In experiments on ZrO2 (P21/c), the smallest direct gap is 5.3 eV (monoclinic, electron energy loss spectroscopy). According to PBE, monoclinic ZrO2 [P2_1/c] has a theoretical lowest direct band-gap energy E_dir of 3.715 eV.

Experiment gives unstrained GeO2 (rutile, P42/mnm) a band gap of 4.68 eV. According to PBE0, argutite (GeO2) (+1% biaxial strain parallel to (001)) has a theoretical lowest direct band-gap energy E_dir of 4.229 eV.

In experiments on In0.5Ga0.5N (alloy, wurtzite, P63mc), the band gap is 1.75 eV (film, 295 K, optical absorption). At the HSE06@PBE level, GaInN2 [R3m] shows a theoretical lowest direct band-gap energy E_dir of 1.175 eV.

Measurements on CsI (Pm-3m) find a band gap of 6.2 eV. According to HSE06@PBE, rock salt CsI has a theoretical lowest direct band-gap energy E_dir of 4.932 eV.

According to PBEsol, elpasolite InNaCs2F6 has a theoretical lowest direct band-gap energy E_dir of 5.511 eV.

In the lab, unstrained BaF2 (fluorite, Fm-3m) shows a smallest direct gap of 11.0 eV (single crystal, Γ15-Γ1 interband transition, above exciton peak, reflection spectra). At the HSE06@PBE level, fluorite-type BaF2 (-1.5% uniaxial deformation along [110]) shows a theoretical lowest direct band-gap energy E_dir of 8.998 eV.

In the lab, SnO2 (P42/mnm) shows a band gap of 3.6 eV (300 K, optical). According to HSE06@PBE, tetragonal rutile SnO2 has a theoretical lowest direct band-gap energy E_dir of 2.696 eV.

According to r2SCAN+D3(BJ), otavite (CdCO3) [R-3c] has a theoretical lowest direct band-gap energy E_dir of 4.349 eV.

In experiments on CdSe (F-43m), the band gap is 1.7 eV (zincblende, 300 K). According to GW (G₀W₀@PBE), sphalerite-type CdSe has a theoretical lowest direct band-gap energy E_dir of 1.266 eV.

According to PBEsol, β-Li3N has a theoretical lowest direct band-gap energy E_dir of 2.142 eV.

According to HSE06@PBE, Al2PSb [P3m1] (at 2 GPa) has a theoretical lowest direct band-gap energy E_dir of 0.961 eV.

When unstrained MgO (Fm-3m) is measured, the band gap is 7.8 eV (direct). According to PBE, periclase (MgO) (-1.2% biaxial strain parallel to (111)) has a theoretical lowest direct band-gap energy E_dir of 4.361 eV.

In experiments on BN (hexagonal layered, P63/mmc), the smallest direct gap is 6.36 eV (film, 300 K, photocurrent excitation spectroscopy). At the GFN1-xTB (tight binding) level, BN [F-43m] shows a theoretical lowest direct band-gap energy E_dir of 9.876 eV.

At the PBEsol level, B2AsSb [R3m] ((11-20) in-plane biaxial strain of +4.5%, no out-of-plane cell relaxation) shows a theoretical lowest direct band-gap energy E_dir of 0.796 eV.

Measurements on SiO2 (P42/mnm) find an optical gap of 8.75 eV (single crystal, 290 K, optical absorption threshold). According to HSE06@PBE, alpha-quartz SiO2 [P3121] has a theoretical lowest direct band-gap energy E_dir of 7.970 eV.

According to LDA (VWN), Mg2C [Fm-3m] has a theoretical lowest direct band-gap energy E_dir of 1.574 eV.

At the PBEsol level, Mg2SrSb2 [P-3m1] (-2% biaxial strain parallel to (0001)) shows a theoretical lowest direct band-gap energy E_dir of 1.646 eV.

According to TPSS, double perovskite WMgBa2O6 has a theoretical lowest direct band-gap energy E_dir of 2.913 eV.

Measurements on PtS (P42/mmc) at ambient pressure find an optical gap of 1.4 eV (at an unstated temperature, by diffuse reflectance). According to HSE06@PBE, PtS [P4_2/mmc] (under an applied pressure of 10 GPa) has a theoretical lowest direct band-gap energy E_dir of 1.750 eV.

According to mBJ, rhombohedral Al4C3 (+0.75% uniaxial deformation along [0001]) has a theoretical lowest direct band-gap energy E_dir of 2.719 eV.

As measured, SiC (3C, F-43m) at ambient pressure has a smallest direct gap of 6.0 eV (298 K). At the LDA level, 3C-SiC [F-43m] (at 6 GPa) shows a theoretical lowest direct band-gap energy E_dir of 4.539 eV.

According to PBEsol, SnKSb [P6_3mc] has a theoretical lowest direct band-gap energy E_dir of 0.379 eV.

According to PBEsol, zircon-type ScAsO4 [I4_1/amd] has a theoretical lowest direct band-gap energy E_dir of 3.636 eV.

Measurements on unstrained KTaO3 (Pm-3m) find a smallest direct gap of 4.15 eV (295 K, spectroscopic ellipsometry). According to GW (G₀W₀@PBE), KTaO3 [Pm-3m] (-1.2% biaxial strain in the (001) plane) has a theoretical lowest direct band-gap energy E_dir of 4.155 eV.